First-principles data

formula & space group & case & functional & result & measured \\
\hline
Rb2NbF6 & P-3m1 & - & r2SCAN meta-GGA & cell parameter a 6.166 Å; cell length c 4.562 Å & a = 6.071, c = 4.801 Å (293 K, diffraction) \\
Cs$_3$F$_7$Mn & P4/mbm & - & r2SCAN meta-GGA & cell parameter a 8.333 Å; cell length c 6.240 Å & a = 8.369, c = 6.233 Å (diffraction) \\
B$_2$CoNb & Pnma & - & r2SCAN meta-GGA & cell parameter a 5.911 Å; lattice parameter b 3.155 Å; cell length c 8.133 Å; calculated density 7.595 g/cm^3; average nearest-neighbour interatomic distance 2.028 Å; minimum nearest-neighbour distance 1.862 Å & a = 6.057, b = 3.127, c = 8.215 Å (diffraction, on the paper's own axes) \\
Rb4Cl3Br & I4/mmm & Te substituting for Cl (site 1 of 2), 1 in 15 & HSE06 hybrid DFT & cell parameter a 6.795 Å; cell length c 13.58 Å; ⟨d$_{NN}$⟩ (dopant site, 6-fold coordination) 3.570 Å; relative change in mean atomic volume 2.157 % & - \\
Ag2Cr3TaS8 & R-3m & - & r2SCAN meta-GGA & cell parameter a 7.308 Å; cell length c 17.52 Å & - \\
Ti2CoAl2 & I4mm & - & r2SCAN meta-GGA & cell parameter a 2.799 Å; cell length c 18.45 Å & - \\
AsBa$_2$F$_2$SbZn$_2$ & P4mm & - & r2SCAN meta-GGA & cell parameter a 4.336 Å; cell length c 9.709 Å & - \\
Au$_3$Ga$_5$La$_2$ & P$\bar{4}$m2 & - & r2SCAN meta-GGA & cell parameter a 4.348 Å; cell length c 11.11 Å & - \\
Ga2Te3 & I41md & Ti substituting for Ga, 1 in 12 & r2SCAN meta-GGA & cell parameter a 7.810 Å; cell length c 11.75 Å; ⟨d$_{NN}$⟩ (dopant site, 4-fold coordination) 2.756 Å; relative change in mean atomic volume 0.117 % & - \\
GaO$_2$Tl & Ima2 & - & HSE06 hybrid DFT & cell parameter a 5.809 Å; lattice parameter b 8.083 Å; cell length c 5.421 Å; calculated density 7.986 g/cm^3; average nearest-neighbour interatomic distance 2.041 Å; minimum nearest-neighbour distance 1.840 Å & - \\
Al$_6$Fe$_5$ & Immm & - & DFT (PBEsol) & cell parameter a 3.977 Å; lattice parameter b 5.870 Å; cell length c 11.81 Å; calculated density 5.315 g/cm^3; average nearest-neighbour interatomic distance 2.426 Å; minimum nearest-neighbour distance 2.415 Å & - \\
hexagonal MoSi$_2$ & - & Ir dopant on a Mo site (IrMo), sublattice concentration 1/9 & r2SCAN meta-GGA & cell parameter a 4.582 Å; cell length c 6.592 Å; ⟨d$_{NN}$⟩ (dopant site, 10-fold coordination) 2.633 Å; relative change in mean atomic volume 0.517 % & - \\
Ag$_3$CuIn$_4$Te$_8$ & P$\bar{4}$ & Zr dopant on an In site (ZrIn) (site 2 of 3), sublattice concentration 1/8 & r2SCAN meta-GGA & cell parameter a 6.419 Å; cell length c 12.89 Å; ⟨d$_{NN}$⟩ (dopant site, 4-fold coordination) 2.812 Å; relative change in mean atomic volume 0.266 % & - \\
ordered ScP$_{0.25}$As$_{0.25}$Sb$_{0.5}$ & P2/m & Sn dopant on an As site (SnAs), sublattice concentration 1/4 & r2SCAN meta-GGA & cell parameter a 6.906 Å; lattice parameter b 3.981 Å; cell length c 6.995 Å; ⟨d$_{NN}$⟩ (dopant site, 6-fold coordination) 2.855 Å; relative change in mean atomic volume 1.499 % & - \\
NaHClBr & Cm & - & DFT (PBEsol) & cell parameter a 7.630 Å; lattice parameter b 4.410 Å; cell length c 6.601 Å & - \\
La2YScO6 & R3 & Ti substituting for La (site 2 of 2), 1 in 6 & r2SCAN meta-GGA & cell parameter a 5.838 Å; cell length c 14.63 Å; ⟨d$_{NN}$⟩ (dopant site, 6-fold coordination) 2.125 Å; relative change in mean atomic volume -4.982 % & - \\
AlFe$_2$W & P4/mmm & - & DFT (PBEsol) & cell parameter a 2.850 Å; cell length c 5.954 Å & - \\
V10Ge7 & P-31m & - & r2SCAN meta-GGA & cell parameter a 7.358 Å; cell length c 5.013 Å & - \\
NiSbTm & F$\bar{4}$3m & - & DFT (PBEsol) & cell parameter a 6.256 Å; calculated density 9.477 g/cm^3; average nearest-neighbour interatomic distance 2.709 Å; minimum nearest-neighbour distance 2.709 Å & a = 6.241 Å (diffraction) \\
stannite-type Cu$_2$GeTe$_4$Zn & - & Ir dopant on a Zn site (IrZn), sublattice concentration 1/5 & r2SCAN meta-GGA & cell parameter a 6.022 Å; cell length c 11.96 Å; ⟨d$_{NN}$⟩ (dopant site, 4-fold coordination) 2.542 Å; relative change in mean atomic volume -0.469 % & - \\
CdP$_2$Si & I$\bar{4}$2d & Mg dopant on a Cd site (MgCd), sublattice concentration 1/8 & r2SCAN meta-GGA & cell parameter a 5.699 Å; cell length c 10.44 Å; ⟨d$_{NN}$⟩ (dopant site, 4-fold coordination) 2.537 Å; relative change in mean atomic volume -0.227 % & - \\
Zr3TaCr8 & Cm & - & r2SCAN meta-GGA & cell parameter a 8.634 Å; lattice parameter b 4.986 Å; cell length c 8.641 Å & - \\
As$_5$Ga$_3$In$_3$P & Pm & Zn dopant on an In site (ZnIn) (next to 2 As and 2 P), sublattice concentration 1/6 & r2SCAN meta-GGA & cell parameter a 5.813 Å; lattice parameter b 4.093 Å; cell length c 12.36 Å; ⟨d$_{NN}$⟩ (dopant site, 4-fold coordination) 2.433 Å; relative change in mean atomic volume -2.190 % & - \\
galena (PbS) & Fm$\bar{3}$m & Ir dopant on a Pb site (IrPb), 6.25% Ir substitution & r2SCAN+rVV10 & cell parameter a 5.891 Å; ⟨d$_{NN}$⟩ (dopant site, 6-fold coordination) 2.487 Å; relative change in mean atomic volume -2.746 % & - \\
ordered Cd$_{0.5}$Zn$_{0.5}$Se & C2 & - & r2SCAN meta-GGA & cell parameter a 5.882 Å; lattice parameter b 17.77 Å; cell length c 5.885 Å & - \\
Sr2PtNSb & P4/mmm & Pb substituting for Sb, 1 in 6 & r2SCAN meta-GGA & cell parameter a 5.723 Å; cell length c 3.770 Å; ⟨d$_{NN}$⟩ (dopant site, 8-fold coordination) 3.450 Å; relative change in mean atomic volume 0.321 % & - \\
As$_2$InRbZn & C2/m & Ga dopant on a Zn site (GaZn), sublattice concentration 1/6 & r2SCAN meta-GGA & cell parameter a 13.78 Å; lattice parameter b 4.380 Å; cell length c 9.937 Å; ⟨d$_{NN}$⟩ (dopant site, 4-fold coordination) 2.533 Å; relative change in mean atomic volume 1.361 % & - \\
fluorite-type PtSn$_2$ & - & In dopant on a Pt site (InPt), sublattice concentration 1/8 & r2SCAN meta-GGA & cell parameter a 6.564 Å; ⟨d$_{NN}$⟩ (dopant site, 8-fold coordination) 2.975 Å; relative change in mean atomic volume 3.881 % & - \\
Al$_6$As$_4$GaP$_3$ & C2/m & Zn dopant on an Al site (ZnAl) (next to 5 As and 1 P), sublattice concentration 1/18 & DFT (PBEsol) & cell parameter a 12.17 Å; lattice parameter b 3.622 Å; cell length c 10.99 Å; ⟨d$_{NN}$⟩ (dopant site, 6-fold coordination) 2.621 Å; relative change in mean atomic volume -0.133 % & - \\
VMnCo6 & Amm2 & - & r2SCAN meta-GGA & cell parameter a 3.930 Å; lattice parameter b 4.905 Å; cell length c 8.498 Å; calculated density 9.317 g/cm^3; average nearest-neighbour interatomic distance 2.407 Å; V–neighbour distance averaged over the 12 closest atoms 2.449 Å & - \\
Al$_2$N$_6$NbW$_3$ & R3 & C dopant on a N site (CN) (site 3 of 4), 16.7% C substitution & r2SCAN meta-GGA & cell parameter a 5.334 Å; cell length c 17.16 Å; mean shortest interatomic distance from the doping site 2.003 Å; relative change in mean atomic volume 1.960 % & - \\
Ba$_2$Bi$_2$O$_2$Te$_3$ & C2/m & - & r2SCAN meta-GGA & cell parameter a 14.70 Å; lattice parameter b 4.402 Å; cell length c 10.08 Å; calculated density 6.645 g/cm^3; average nearest-neighbour interatomic distance 2.572 Å; ∠(a, c) of the conventional cell 122.0 deg & - \\